DFT results

crystal; symmetry; case; method; remark; result; experiment
tetragonal GeSb2S4; I-4m2, tetragonal; constrained to the GeSb2Se4 lattice; DFT-PBEsol; -; "average nearest-neighbor distance 2.747 Å; mean first-shell distance at the S site 2.801 Å"; -
rhombohedral Hf5C2N3; R-3m, rhombohedral; (0001)-plane biaxial strain: +2.4%, cell clamped out of plane; MACE-MPA-0 (machine-learned potential); -; "strain energy per atom 26.55 meV atom⁻¹; ⟨σ_∥⟩ (tension positive) 13.85 GPa"; -
rock-salt MgS; Fm-3m; -; DFT-PBEsol; -; total (electronic + ionic) dielectric constant 15; static permittivity 11 (rock salt)
tetragonal FeBiO2S; P4mm, tetragonal; uniaxial [110] strain of +4.5%; hybrid DFT (HSE06); -; largest local magnetic moment (spin contribution) 3.905 Bohr magnetons; -
tausonite (TiSrO3); -; (111)-plane biaxial strain: -4.5%, cell clamped out of plane; hybrid DFT (HSE06); -; calculated lowest direct bandgap 3.661 eV; unstrained TiSrO3 (perovskite, Pm-3m): smallest direct gap 3.75 eV (ellipsometry)
orthorhombic Ta2O5; Pbam, orthorhombic; -; revPBE; doubtful: it includes the strain energy of another functional's geometry; relative total energy (C2/m phase taken as zero) -18.15 meV atom⁻¹; -
tetragonal Bi2Se; I41/amd, tetragonal; uniaxial [001] strain of +0.5%; DFT-PBEsol; -; cell volume per atom 31 Å³ per atom; -
LiZnP; F-43m; -1% biaxial strain in the (001) plane; DFT-PBE; without LO-TO splitting; highest-frequency Γ mode without LO–TO splitting 369 cm⁻¹; unstrained LiZnP (F-43m): highest zone-centre phonon 363 cm⁻¹ (Raman scattering)